SevenNet-0 (machine-learned potential) predicts that Ti₃Ta₃C₄Si₂ [P3m1] has a compression modulus of 206 GPa.
PBEsol predicts that rutile WO2 [P42/mnm] (-0.8% biaxial strain in the (001) plane) has a density of states within about 0.2 eV of the Fermi energy of 0.294 states/eV per atom, a ΔE vs. the undeformed cell of 3.244 meV/atom and a mean in-plane stress (negative in compression) of -5.593 GPa.
MACE-MPA-0 (machine-learned potential) gives Ge5S2Se3 [Immm] (at 0.5 GPa) a V/N of 21.6 A^3/atom.
PBEsol gives lanthanum scandium aluminum oxide (La₂ScAlO₆) [P6̄m2] an effective mass of electrons of 1.03 m_0.
PBE gives wurtzite AlN [P63mc] (+3.6% uniaxial strain along [11-20]) a cell length a of 3.132 Å, a c of 4.979 Å, a density ρ of 3.148 g/cm³, a mean distance to the closest neighbouring atom of 1.906 Å, a minimum distance from N to its nearest neighbors of 1.906 Å and a longest N–neighbour distance in the first coordination sphere of 1.923 Å. Measurements on unstrained AlN (P63mc) find a density of 3.3 g/cm³ (ceramic, AlN > 97%). Measurements on unstrained AlN (wurtzite, P63mc) find a = 3.111 Å.
PBE predicts that ahrensite (Fe₂SiO₄) (biaxially strained by +3% in the (001) plane, cell otherwise fixed) has a net magnetization of 1.14 μB per atom.
LDA predicts that BiInSe₂Te [R3m] (remark: doubtful: the gap is so narrow that the bands may be inverted) has an effective mass of electrons of 0.18 m_0.
HSE06 predicts that lead hafnium titanium oxide (Pb₂HfTiO₆) [P4/mmm] (remark: doubtful: the step to a band edge, which was taken from another method's bands, may not hold here) has a computed bandgap of 3.58 eV.
r²SCAN predicts that SnGeN₂ [Ima2] ((001) in-plane biaxial strain of -0.75%) has a V/N of 13.8 A^3/atom.
LDA gives MgSiAs2 [Pna21] a harmonic mean of the directional hole effective masses of 0.279 m_0.
PBE gives hafnium cobalt palladium germanide (Hf₃CoPd₂Ge₃) [Amm2] a cell length a of 3.863 Å, a length of lattice vector b of 11.78 Å, a c of 6.539 Å, a density ρ of 11.44 g/cm³, a mean distance to the closest neighbouring atom of 2.565 Å and a minimum distance from Co to its nearest neighbors of 2.434 Å.
PBE gives yttrium scandium indium nitride (YSc₂InN₄) [Pmm2] an effective mass of electrons of 0.27 m_0.